Computed values

DFT-HSE06 run on Bi1 O6 Sb1 Sr1 (P312, trigonal), uniaxial strain ε = +1.5% along [11-20] finished: calculated band gap = 3.23 eV
DFT-r2SCAN run on L12 FePd3 (Pm-3m) finished: magnetic moment = 1.11 μB per atom [expt.: saturation moment per atom 1.147 μB (experimental moment per unit cell)]
PBEsol+D3(BJ) run on As1 Cs1 Rb2 (Fm-3m, cubic) finished: elastic stiffness coefficient c44 = 16.14 GPa, Voigt-Reuss-Hill Poisson ratio ν_VRH = 0.265, longitudinal sound speed in the polycrystalline material = 2.616 km s⁻¹, polycrystalline transverse sound velocity = 1.479 km s⁻¹, elastic Debye temperature θD = 150.0 K
DFT-PBEsol run on Li1 Na2 P1 (P6_3/mmc, hexagonal) (remark: doubtful) finished: mean electronic dielectric constant ε∞ = 7.246, directionally averaged lattice thermal conductivity κL at room temperature = 2.472 W/(m K), basal-plane (⊥ c) lattice thermal conductivity at room temperature = 2.375 W/(m K), c-axis component of the lattice thermal conductivity tensor at room temperature = 2.667 W/(m K), average lattice thermal conductivity of the isotopically pure crystal at room temperature = 2.480 W/(m K), n_avg (long-wavelength limit, mean over directions) = 2.692